Compound	Symmetry	Case	Method	Remark	Result	measured
Co2Pd	No. 164	-	DFT (PBEsol)	-	crystallographic density Dx 10.35 g cm⁻³; average nearest-neighbor distance ⟨dNN⟩ 2.458 angstrom; a-axis length 2.587 angstrom; lattice constant c 6.205 angstrom; Co-site bond length averaged over the 12 nearest neighbours 2.550 angstrom	-
InScN2	No. 123	-	DFT (PBE)	-	single-crystal elastic constant C33 275.6 GPa; single-crystal elastic constant C44 126.3 GPa; VRH Poisson's ratio 0.240; longitudinal wave velocity of the polycrystalline aggregate 7.182 km/s; shear sound speed (polycrystalline) 4.199 km/s; Debye temperature ΘD from the average sound velocity 600.4 K	-
Hf2ZrBa3O9	No. 164	-	DFT (PBE)	-	average volume per atom 15.0 Å3/atom	-
SnSSe	-	two-dimensional structure, -2.4% uniaxial strain along the shortest lattice vector	PBEsol+SOC	doubtful	E_vac − E_CBM 5.46 eV	-
CrMnB7C	No. 6	-	DFT (PBEsol)	-	crystallographic density Dx 4.575 g cm⁻³; average nearest-neighbor distance ⟨dNN⟩ 1.761 angstrom; a-axis length 4.638 angstrom; lattice parameter b 2.859 angstrom; lattice constant c 5.328 angstrom; β angle of the conventional unit cell 90.22 deg	-
Ga5InAs5Sb	No. 156	+2.4% isotropic strain within the (0001) plane	GFN1-xTB (tight binding)	-	average volume per atom 25.9 Å3/atom	-
NbZr4N5	No. 166	-	DFT (PBEsol)	-	formation energy -1.82 eV per atom	-
BiSbSe3	No. 5	-	hybrid DFT (HSE06)	-	calculated bandgap energy 0.86 eV	-
SnGe3C4	No. 156	with the lattice vectors of SnSi3C4	DFT (PBEsol)	-	calculated direct band gap 2.704 eV	-
layered perovskite MnK2F4	-	ε = +1.5% along [110], all other strain components zero	DFT (r2SCAN)	-	total magnetic moment per atom 0.00 Bohr magnetons per atom	-
W2O3Te3	Cmm2	-	DFT (PBEsol)	-	average volume per atom 29.4 Å3/atom	-
Al5WTi2	No. 25	+2% isotropic strain within the (001) plane	DFT (PBEsol)	-	a-axis length 3.910 angstrom; lattice parameter b 4.130 angstrom; lattice constant c 7.762 angstrom; crystallographic density Dx 5.490 g cm⁻³; average nearest-neighbor distance ⟨dNN⟩ 2.704 angstrom; smallest first-neighbour distance of aluminum 2.671 angstrom	-
K2PdC2	P-3m1	-	DFT (PBE)	-	VRH shear modulus G 15.28 GPa; isotropic Young's modulus in the Voigt–Reuss–Hill (VRH) scheme 39.95 GPa; single-crystal elastic constant C11 37.17 GPa; single-crystal elastic constant C12 16.19 GPa; single-crystal elastic constant C13 10.47 GPa	-
Mg2GeSiN4	No. 7	-	DFT (LDA)	-	lowest Γ-point phonon frequency excluding acoustic modes (imaginary reported as negative) 183.7 cm^-1	-
MoSSe	No. 164	-	PBE+D3(BJ)	-	ΔE relative to the P3m1 configuration 1.418 meV per atom	-
Y3NiGe2	Pnma	-	DFT (PBE)	-	a-axis length 11.40 angstrom; lattice parameter b 4.163 angstrom; lattice constant c 11.35 angstrom	-
AlIn5As6	Cm	-3% uniaxial strain along [010]	DFT (PBEsol)	-	longest As bond length in the first coordination shell 2.640 angstrom; strain averaged over the two transverse directions 0.859 %	-
Hf3Si3N8	No. 146	-	PET-MAD-S 1.6 (machine-learned potential)	-	lowest Γ-point phonon frequency excluding acoustic modes (imaginary reported as negative) 75.72 cm^-1	-
ZnPb2STe2	No. 156	-	HSEsol	-	calculated direct band gap 1.688 eV	-
Ti2CaSrO6	No. 121	-3.6% isotropic strain within the (001) plane	BLYP	doubtful	average electron effective mass 0.95 m_0	-
AlInN2	No. 8	-1.5% strain applied along the [010] axis	DFT (PBEsol)	-	a-axis length 12.17 angstrom; lattice parameter b 3.257 angstrom; lattice constant c 5.801 angstrom; crystallographic density Dx 5.545 g cm⁻³; average nearest-neighbor distance ⟨dNN⟩ 1.955 angstrom; smallest first-neighbour distance of aluminum 1.868 angstrom	-
15R-SiC	R3m	-0.5% uniaxial strain along [0001]	Vashishta (force field)	-	average volume per atom 10.3 Å3/atom	unstrained SiC (P3m1): volume = 10.34 Å³/atom (diffraction)
WMoS2Se2	P3m1	-0.75% biaxial strain in the (0001) plane	r²SCAN+rVV10	-	calculated bandgap energy 0.74 eV	WMoS2Se2 (alloy, P63/mmc): optical gap = 1.74 eV (nanostructure, UV-Vis absorbance)
B2NP	No. 160	+3% isotropic strain within the (0001) plane	DFT (PBE)	-	lowest Γ-point phonon frequency excluding acoustic modes (imaginary reported as negative) 293.3 cm^-1	-